1. PdAu7 [Fm-3m]: GGA-PBE atomic volume 17.6 Å³/atom
2. Fe6CoPt [P4/mmm]: GGA-PBE net magnetization 2.26 μB/atom
3. Na2H2OS [Pm, No. 6], +1.6% uniaxial deformation along [001]: GGA-PBEsol atomic volume 13.9 Å³/atom
4. HfSn2SSe5, 2D sheet: HSE06@PBE (remark: doubtful) electron affinity χ 5.45 eV
5. bcc Fe [Im-3m]: GGA-PBEsol bulk modulus K 229 GPa; vs experimental value: bulk modulus 164.4 GPa (body-centered cubic, 300 K, energy-dispersive X-ray diffraction)
6. K2NiF4-type Sr2ZrO4, ε_biax = -4.5% in the (001) plane: r²SCAN (remark: doubtful) electron effective mass 0.50 mₑ
7. WMoO6 [P4mm]: GGA-PBE (remark: doubtful) c lattice constant 4.106 angstrom
8. SrAl2ZrO6 [R32, No. 155]: r²SCAN (remark: doubtful) directional harmonic mean hole mass ⟨1/m_h*⟩⁻¹ 1.914 mₑ
9. NiFe [R-3m, No. 166], ε_biax = +0.8% in the (0001) plane: MACE-MPA-0 (machine-learned potential) atomic volume 11.6 Å³/atom; vs experimental value: unstrained NiFe (P4/mmm): volume 11.49 Å³/atom (diffraction)
10. HfTiSe2Te2, sheet, +1% uniaxial strain along a shortest lattice vector: GGA-PBEsol (remark: doubtful) DOS within ~0.2 eV of E_F 0.281 states/eV per atom
11. TiWRuCu [P4mm, No. 99]: GGA-PBE basal-plane ρλ 13.26 10⁻¹⁶ Ω m², (ρλ)_c 39.14 10⁻¹⁶ Ω m²
12. BiF3 [Pnma, No. 62], ε_biax = -3% in the (001) plane: GGA-PBE distance from fluorine to the furthest atom in its first coordination sphere 3.109 angstrom, lattice strain perpendicular to the (001) planes 5.341 %
13. CoNi3Si8 [R-3m, No. 166], ε_biax = +1% in the (0001) plane: GGA-PBE atomic volume 13.4 Å³/atom
14. MnCoPt3Pd3 [P-4m2, No. 115], -1.2% uniaxial deformation along [001]: PET-OMat-S (machine-learned potential) atomic volume 14.8 Å³/atom
15. SnSi3Ge4 [P-4m2, No. 115], +1.6% axial strain along [001] at fixed cross-section: GFN1-xTB (tight binding) (remark: doubtful: the gap is so narrow that the bands may be inverted) electron effective mass 0.25 mₑ
16. Na4TiP2O9 [Cmme, No. 67], -1% uniaxial deformation along [001]: r²SCAN total energy per atom referenced to zero strain 0.334 meV atom⁻¹, uniaxial stress (tension positive) -0.835 GPa
17. Ta2N [P63/mmc, No. 194]: PET-MAD-S 1.6 (machine-learned potential) atomic volume 13.4 Å³/atom
18. LiAsSe2 [R-3m, No. 166]: HSE03 calculated smallest direct gap 1.584 eV; vs experimental value: LiAsSe2 (Cc): band gap 1.11 eV (powder)
19. TlCl [Fm-3m, No. 225]: GW (G₀W₀@PBE) calculated electronic band gap 3.95 eV; vs experimental value: TlCl (Pm-3m): band gap 3.2 eV (single crystal, luminescence excitation spectra)
20. ScTaO4 [Pc]: GGA-PBE (remark: doubtful: it includes the strain energy of another functional's geometry) enthalpy of formation -3.21 eV per atom
21. In2SeS [P-6m2, No. 187], ε_biax = +3% in the (0001) plane: vdW-DF-cx (remark: without LO-TO splitting) top zone-centre optical mode 259 cm⁻¹
22. Sr4HfMn3O12 [Cmmm, No. 65]: PBE+U net magnetization 0.17 μB/atom
23. InSbSeTe2, sheet, -0.5% biaxial strain in its plane: HSEsol calculated smallest direct gap 1.147 eV
24. GaBP2 [R3m, No. 160], ε_biax = +1% in the (0001) plane: GGA-PBE lattice strain perpendicular to the (0001) planes -0.325 %
25. WPtS4 [P2/m], at 0.5 GPa: optB86b-vdW DOS within ~0.2 eV of E_F 0.459 states/eV per atom
26. Li2SbPO6 [R-3]: PET-MAD-S 1.6 (machine-learned potential) Hill shear modulus 130.8 GPa, E_Hill 319.2 GPa, second-order elastic constant C11 366.0 GPa, second-order elastic constant C12 61.02 GPa, second-order elastic constant C13 136.6 GPa, second-order elastic constant C33 312.1 GPa
27. hcp Cu [P63/mmc, No. 194], ε_biax = +1.2% in the (11-20) plane: GGA-PBEsol (remark: without LO-TO splitting) top zone-centre optical mode 246 cm⁻¹
28. Sn2Ge3Si3 [Cm], -1.2% uniaxial strain along [100]: GGA-PBEsol DOS within ~0.4 eV of E_F 0.069 states/eV per atom, total energy per atom referenced to zero strain 1.287 meV atom⁻¹, uniaxial stress (tension positive) -1.443 GPa
29. Cd5S4Se [I-4m2, No. 119]: optB86b-vdW+U calculated electronic band gap 0.87 eV
30. Ta4BC [I422], +2.25% shear strain between [001] and [100]: GGA-PBE calculated electronic band gap 0.00 eV
31. InSc2BN4 [Cm]: GGA-PBEsol a-axis length 11.40 angstrom, unit cell dimension b 3.434 angstrom, c lattice constant 5.737 angstrom, theoretical density 4.570 g/cm3, average nearest-neighbor distance 1.832 angstrom, conventional unit cell angle β 118.5 degrees
32. TbCdAs [P-6m2, No. 187]: GGA-PBEsol net magnetization 1.95 μB/atom